Simulation summary

According to SevenNet-l3i5 (machine-learned potential), B2 CoFe has a longitudinal acoustic velocity (polycrystalline average) of 3.729 km s⁻¹, a polycrystalline transverse sound velocity of 2.081 km s⁻¹ and a Debye temperature from elastic constants of 305.8 K.

According to PET-OMat-S (machine-learned potential), RuRhNiAl (space group No. 216) has a longitudinal acoustic velocity (polycrystalline average) of 5.838 km s⁻¹, a polycrystalline transverse sound velocity of 2.995 km s⁻¹ and a Debye temperature from elastic constants of 423.6 K.

According to PET-MAD-S 1.6 (machine-learned potential), Ga₃YN₄ (space group No. 215) has a longitudinal acoustic velocity (polycrystalline average) of 6.566 km s⁻¹, a polycrystalline transverse sound velocity of 3.377 km s⁻¹ and a Debye temperature from elastic constants of 479.9 K.

According to PET-OMat-S (machine-learned potential), MgAg₂Sc (space group No. 225) has a longitudinal acoustic velocity (polycrystalline average) of 4.116 km s⁻¹, a polycrystalline transverse sound velocity of 1.947 km s⁻¹ and a Debye temperature from elastic constants of 243.1 K.

According to CHGNet 0.3.0 (machine-learned potential), Ni3Si (space group Pm-3m) has a longitudinal acoustic velocity (polycrystalline average) of 5.917 km s⁻¹, a polycrystalline transverse sound velocity of 2.399 km s⁻¹ and a Debye temperature from elastic constants of 367.2 K.

Experiment gives CdS (hexagonal, point group 6mm, P63mc) a transverse speed of sound of 1800 m/s (single crystal, shear mode). Experiment gives CdS (wurtzite, P63mc) a longitudinal speed of sound of 4.24 km/s and a Debye temperature of 219 K (0 K). According to PET-OMAD-S (machine-learned potential), rock-salt cadmium sulfide has a longitudinal acoustic velocity (polycrystalline average) of 4.532 km s⁻¹, a polycrystalline transverse sound velocity of 2.429 km s⁻¹ and a Debye temperature from elastic constants of 298.8 K.

At the MACE-MPA-0 (machine-learned potential) level, LiGa₃ (space group No. 221) shows a longitudinal acoustic velocity (polycrystalline average) of 3.413 km s⁻¹, a polycrystalline transverse sound velocity of 1.682 km s⁻¹ and a Debye temperature from elastic constants of 218.8 K.

Experimentally, RuO2 (P42/mnm) has a Debye temperature of 587 K (single crystal, calorimetric, T^3 term of specific heat). According to PET-OMat-S (machine-learned potential), modified-fluorite ruthenium dioxide has a longitudinal acoustic velocity (polycrystalline average) of 7.740 km s⁻¹, a polycrystalline transverse sound velocity of 4.314 km s⁻¹ and a Debye temperature from elastic constants of 671.2 K.